First-principles data

Crystal & Symmetry & System & observed & Method & Remark & Result \\
\hline
KNaZn2As2 & P-3m1 & - & - & HSE06 & - & theoretical bandgap energy 1.30 eV \\
YAlB2O6 & R-3 & temperature: 300, grain: 20 & - & Boltzmann equation in PET-MAD, on a structure that the potential relaxed and DFT didn't & - & κl,avg (grain size 20 nm, 300 K, MLIP-BTE) 4.30 W/(m K) \\
rock salt germanium telluride & - & temperature: 300, bands: hse06, doping: 19 & - & r2SCAN's bands fitted to HSE06's (with spin-orbit coupling) & - & HSE06+SOC band gap of the bands used (negative for band overlap) 0.29 eV \\
cupric oxide & P4_2/mmc & temperature: 300, mass of: O, mass: 63.5 & - & Boltzmann equation in r2SCAN+U, with O's mass set to 63.5 & without scattering by spins & b-axis κL at room temperature (r2SCAN+U, phonon BTE, one element's mass altered) 41.48 W/(m K); lattice thermal conductivity along the c axis at room temperature (BTE, r2SCAN+U, one element's mass altered) 20.87 W/(m K) \\
Al3Si2 & Pmma & (001) slab & - & PBEsol & - & γ_surf 1.05 J/m² \\
HfZrPt2Ge2 & P-4m2 & - & - & r2SCAN & - & theoretical bandgap energy 1.31 eV \\
Zr2InTe4 & P2/m & - & - & r2SCAN with the coupling to phonons & - & γ (r2SCAN) 10.01 mJ/(mol K²) \\
Ti2ScLiO6 & Pmc2_1 & - & - & r2SCAN & - & compression modulus 178 GPa \\
Pt6SbAsTe2 & P2_1/m & - & - & r2SCAN+D4 & - & net magnetization 0.00 μB/atom \\
ScIn(OCN)2(OH)4 & P1 & - & - & HSE06 & - & static dielectric constant 6.2 \\
Ga2BeSe4 & I-4 & - & - & r2SCAN+rVV10 & - & net magnetization 0.00 μB/atom \\
Ga8Cu2Na & I4/mmm & (112) slab & - & r2SCAN & - & γ_surf 0.85 J/m² \\
WCa3N3 & Cmcm & - & - & a learned potential, on a structure that the potential relaxed and DFT didn't & - & MLIP-relaxed volume (no DFT relaxation) 16.29 Å3/atom; MLIP formation energy (MLIP-relaxed structure, no DFT relaxation) -0.933 eV per atom; MLIP energy above competing phases (MLIP-relaxed structure, no DFT relaxation) 19 meV/atom \\
Ca9Sn3Si4O16I8 & P1 & - & - & r2SCAN+rVV10 & - & ΔHf -2.59 eV per atom \\
Ba3Al6Si2O16 & C2 & - & - & r2SCAN & - & theoretical density 3.63 g/cm3; cohesive energy 6.31 eV per atom \\
AcB4 & P4/mbm & - & - & r2SCAN & - & ρph(300 K) along the best-conducting direction (r2SCAN) 13.95 μΩ·cm; resistivity anisotropy ρ_max/ρ_min (r2SCAN) 2.07; resistivity due to phonon scattering at 77 K, calculated with Ziman's formula 1.65 μΩ·cm; r2SCAN relative temperature coefficient of the electron-phonon resistivity, d(ln ρ)/dT, at room temperature 0.527 % per K; r2SCAN Drude scattering time τ at room temperature 31.7 fs; r2SCAN plasma frequency 2.69 eV \\
V2BaSi4O12 & C2/m & - & - & r2SCAN+U & - & ΔHf -2.93 eV per atom \\
La3RuON4 & I4/mcm & - & - & r2SCAN+rVV10 & - & modulus of rigidity 70 GPa; Young's modulus of elasticity 182 GPa \\
zinc diarsenide & P4_12_12 & temperature: 300 & - & r2SCAN+rVV10 & - & highest principal lattice thermal conductivity (LTC) at room temperature from an r2SCAN phonon BTE calculation 12.16 W/(m K); mean κ_lat at room temperature with no phonon–isotope scattering (r2SCAN phonon BTE) 11.41 W/(m K); four-phonon scattering fraction for heat-carrying modes at room temperature from the Boltzmann transport equation with r2SCAN 7.0 %; Λ at κ_cum/κL = 0.5 (r2SCAN phonon BTE, 300 K) 250.4 nm; a-axis lattice thermal conductivity at room temperature (r2SCAN, phonon BTE) 12.16 W/(m K); b-axis lattice thermal conductivity at room temperature from the Boltzmann transport equation with r2SCAN 12.16 W/(m K) \\
C40 tantalum digermanide & - & - & volume 15.79 Å³/atom (diffraction) & r2SCAN & - & cell volume per atom 16.0 Å3/atom \\
GeSb4Te6I2 & C2221 & - & - & r2SCAN & - & theoretical density 5.60 g/cm3; energy above the convex hull of competing phases 36 meV/atom; cohesive energy 2.47 eV per atom \\
InGeS3 & P-31m & - & - & DD-r2SCANH with spin-orbit coupling & - & DD-r2SCANH minimum direct gap minus fundamental gap 0.72 eV \\
orthorhombic lanthanum gallate & - & - & - & PBEsol & - & largest atomic displacement in the electron polaron 0.000 Å \\
WYB4 & Pbam & - & - & HSE06 & - & theoretical bandgap energy 0.42 eV \\
Nb3RbSe3 & P2_1/m & wavelength: 633, thickness: 10 & - & r2SCAN & - & reflectance contrast between polarisations at 633 nm 8 points; average C_abs/V of a small sphere in water (λ = 400–700 nm) 10.2 μm² per μm³; average C_abs/V of a small sphere in water (λ = 700–1350 nm) 7.0 μm² per μm³; average interband ε2 from 800 to 2500 nm 7.9 \\
ordered K0.5Li0.5C6 & P6/mmm & - & - & r2SCAN & - & modulus of rigidity 94 GPa; Young's modulus of elasticity 228 GPa \\
indium nitride & F-43m & (111) slab & - & r2SCAN+rVV10 & - & γ_surf 2.36 J/m² \\
K3Na3Sc2In4O12 & P-3m1 & - & - & r2SCAN & - & modulus of rigidity 63 GPa; Young's modulus of elasticity 158 GPa \\
Ag3Sn4SiP6 & I-42m & - & - & HSE06 & - & theoretical Eg^dir 0.74 eV \\
Ta3Sr4O10 & I4/mmm & - & - & r2SCAN & - & root mean square Fermi velocity 5.72 10⁵ m/s; plasma energy along the a direction 4.40 eV; intraband plasma frequency for b-axis polarisation 4.40 eV; ωp,c 1.75 eV \\
Si2O3Se & Ima2 & - & - & r2SCAN+rVV10 & - & cell volume per atom 18.4 Å3/atom \\
CdNbZr2B4 & P-6m2 & - & - & r2SCAN & - & theoretical density 6.94 g/cm3; energy above the convex hull of competing phases 111 meV/atom; cohesive energy 6.17 eV per atom; total density of states (TDOS) at EF 0.34 per eV per atom \\